Calculated properties

cubic Bi1 O6 Pb2 Ta1 (space group Fm-3m) by PBEsol => theoretical density 9.731 g/cm^3, average nearest-neighbor distance ⟨d_NN⟩ 2.211 Å, a-axis length 8.502 Å, average distance from the Bi site to its 6 nearest neighbors 2.277 Å
B2 CoAl (space group Pm-3m), -0.5% isotropic strain within the (001) plane by PBE => theoretical density 6.190 g/cm^3, average nearest-neighbor distance ⟨d_NN⟩ 2.465 Å, shortest bond length from Co to its first coordination sphere 2.465 Å, longest Co bond length in the first coordination shell 2.465 Å, ε_zz (z normal to the (001) plane) 0.449 % [expt.: unstrained CoAl (Pm-3m): density 6.07 g/cm³ (pycnometric)]
ZrSiCSn (space group Pmn21) by PBEsol => theoretical density 6.225 g/cm^3, average nearest-neighbor distance ⟨d_NN⟩ 2.234 Å, a-axis length 3.214 Å, unit cell dimension b 9.320 Å, lattice parameter c 4.453 Å, mean first-shell distance at the Zr site 2.963 Å
rhombohedral S1 Se1 Sn2 (space group R-3m) by PBEsol => theoretical density 5.790 g/cm^3, average nearest-neighbor distance ⟨d_NN⟩ 2.904 Å, a-axis length 4.137 Å, lattice parameter c 20.23 Å, average distance from the Sn site to its 6 nearest neighbors 2.924 Å
orthorhombic Ga1 In1 Se1 Te1 (space group Amm2) by PBE => theoretical density 5.603 g/cm^3, average nearest-neighbor distance ⟨d_NN⟩ 2.713 Å, a-axis length 6.589 Å, unit cell dimension b 11.87 Å, lattice parameter c 11.86 Å
trigonal Ge2 Pb1 (space group P3m1) by PBEsol => theoretical density 7.016 g/cm^3, average nearest-neighbor distance ⟨d_NN⟩ 2.591 Å, a-axis length 4.024 Å, lattice parameter c 23.79 Å, average distance from the Pb site to its 4 nearest neighbors 3.024 Å
monoclinic Al2 Ga1 In1 P4 (space group Cm) by PBEsol => theoretical density 3.500 g/cm^3, average nearest-neighbor distance ⟨d_NN⟩ 2.376 Å, a-axis length 13.02 Å, unit cell dimension b 3.930 Å, lattice parameter c 6.823 Å, lattice parameter β (conventional cell) 99.95 degrees
trigonal Mg1 O3 Sn2 (space group P3m1) by PBEsol => theoretical density 5.499 g/cm^3, average nearest-neighbor distance ⟨d_NN⟩ 2.116 Å, a-axis length 3.285 Å, lattice parameter c 10.01 Å, average distance from the Sn site to its 4 nearest neighbors 2.315 Å
rhombohedral Ga1 In1 O6 Sc2 (space group R3), R3-ordered, unlike-pair fraction 62% by PBE => theoretical density 5.203 g/cm^3, average nearest-neighbor distance ⟨d_NN⟩ 2.056 Å, a-axis length 5.351 Å, lattice parameter c 28.61 Å
monoclinic C1 Hf1 N2 Zr2 (space group C2/c) by PBE => theoretical density 9.028 g/cm^3, average nearest-neighbor distance ⟨d_NN⟩ 2.285 Å, a-axis length 5.650 Å, unit cell dimension b 9.802 Å, lattice parameter c 5.644 Å, lattice parameter β (conventional cell) 109.3 degrees
orthorhombic Ba2 Ca1 Fe1 O4 (space group Pmmm) by PBEsol => theoretical density 5.378 g/cm^3, average nearest-neighbor distance ⟨d_NN⟩ 2.167 Å, a-axis length 3.734 Å, unit cell dimension b 4.309 Å, lattice parameter c 8.340 Å, average distance from the Ba site to its 8 nearest neighbors 2.826 Å
NaLiTaNbO6 (space group R3) by PBEsol => theoretical density 5.869 g/cm^3, average nearest-neighbor distance ⟨d_NN⟩ 1.975 Å, a-axis length 5.336 Å, lattice parameter c 13.76 Å, average distance from the Na site to its 12 nearest neighbors 2.762 Å
fcc Sb (space group Fm-3m) by LDA => theoretical density 7.923 g/cm^3, average nearest-neighbor distance ⟨d_NN⟩ 3.305 Å, a-axis length 4.673 Å, average distance from the Sb site to its 12 nearest neighbors 3.305 Å [expt.: a = 4.61 Å (diffraction); Sb (alpha (grey), rhombohedral, R-3m): density 6.68 g/cm³ (298 K)]
rocksalt AgCl by PBEsol => theoretical density 5.899 g/cm^3, average nearest-neighbor distance ⟨d_NN⟩ 2.722 Å, a-axis length 5.444 Å, average distance from the Ag site to its 6 nearest neighbors 2.722 Å [expt.: density 5.56 g/cm³ (single crystal, 293 K), a = 5.514 Å (single crystal)]
tetragonal N1 O4 Sc1 (space group I-4) by PBEsol => theoretical density 3.409 g/cm^3, average nearest-neighbor distance ⟨d_NN⟩ 1.497 Å, a-axis length 5.176 Å, average distance from the Sc site to its 4 nearest neighbors 2.119 Å
orthorhombic Co9 Pd1 (space group Amm2) by PBE => theoretical density 9.299 g/cm^3, average nearest-neighbor distance ⟨d_NN⟩ 2.465 Å, a-axis length 4.073 Å, unit cell dimension b 12.73 Å, lattice parameter c 4.386 Å, average distance from the Pd site to its 12 nearest neighbors 2.569 Å
Au3In3Sb2 (space group Pmm2) by PBE => theoretical density 9.303 g/cm^3, average nearest-neighbor distance ⟨d_NN⟩ 2.799 Å, a-axis length 4.951 Å, unit cell dimension b 8.549 Å, lattice parameter c 4.971 Å, mean first-shell distance at the Au site 2.994 Å
tetragonal Pb1 Si5 Sn2 (space group P-42m) by r2SCAN => theoretical density 4.720 g/cm^3, average nearest-neighbor distance ⟨d_NN⟩ 2.485 Å, a-axis length 5.913 Å, lattice parameter c 5.887 Å, average distance from the Pb site to its 4 nearest neighbors 2.639 Å
tetragonal Au2 C1 (space group P4_2/mnm) by PBEsol => theoretical density 14.79 g/cm^3, average nearest-neighbor distance ⟨d_NN⟩ 2.129 Å, a-axis length 4.980 Å, lattice parameter c 3.678 Å, average distance from the Au site to its 3 nearest neighbors 2.247 Å
monoclinic Be1 Cd2 Se4 Zn1 (space group Pm) by PBE => theoretical density 5.139 g/cm^3, average nearest-neighbor distance ⟨d_NN⟩ 2.419 Å, a-axis length 6.842 Å, unit cell dimension b 4.092 Å, lattice parameter c 7.098 Å, lattice parameter β (conventional cell) 90.07 degrees
GeSSe (space group Pc) by LDA => theoretical density 4.294 g/cm^3, average nearest-neighbor distance ⟨d_NN⟩ 2.269 Å, a-axis length 6.106 Å, unit cell dimension b 7.744 Å, lattice parameter c 6.129 Å, lattice parameter β (conventional cell) 101.4 degrees [expt.: GeSSe (α): density 4 g/cm³]
tetragonal O3 Pb1 Sn1 (space group P4/mbm) by PBE => theoretical density 8.863 g/cm^3, average nearest-neighbor distance ⟨d_NN⟩ 2.202 Å, a-axis length 5.768 Å, lattice parameter c 4.211 Å, average distance from the Pb site to its 8 nearest neighbors 2.771 Å [expt.: O3 Pb1 Sn1 (phase not stated): density 8.1 g/cm³]
orthorhombic Ga4 Nb1 Sc1 (space group F222) by PBEsol => theoretical density 6.817 g/cm^3, a-axis length 5.337 Å, unit cell dimension b 8.121 Å, lattice parameter c 9.369 Å, average distance from the Ga site to its 14 nearest neighbors 2.998 Å
hexagonal Co1 Mn1 (space group P-6m2) by PBE (remark: doubtful) => theoretical density 9.089 g/cm^3, average nearest-neighbor distance ⟨d_NN⟩ 2.434 Å, a-axis length 2.467 Å, lattice parameter c 3.948 Å, average distance from the Mn site to its 12 nearest neighbors 2.450 Å